Calculated properties

When CsSbO2 [C2/c] is calculated with r²SCAN, the magnetization M is 0.00 μB/atom. We ran r2SCAN+rVV10 on NiSnO2(OH)2 [Pc] and found that its formation energy from the elements is -1.40 eV atom⁻¹. We ran HSE on LiSbO3 [R3c] and found that its computed direct band gap is 3.89 eV. When ZnMnCrO₄ [P4₃] is calculated with HSE, the computed electronic band gap is 2.55 eV. We ran GW (G0W0@r2SCAN) on RbCaCl₃ [R3̄c] and found that its computed electronic band gap is 8.62 eV. When RbBr [P63/mmc] is calculated with r2SCAN+rVV10, the mean atomic volume is 40.1 A^3/atom. In experiments on RbBr (Fm-3m), the volume is 40.65 Å³/atom (diffraction). We ran r2SCAN+rVV10 on CrP2 [Pnnm] (no spin) and found that its mean atomic volume is 13.8 A^3/atom. When NaLuF₄ [P1] is calculated with r²SCAN, the crystal density is 6.56 g cm⁻³ and the cohesive energy of the solid is 5.44 eV atom⁻¹.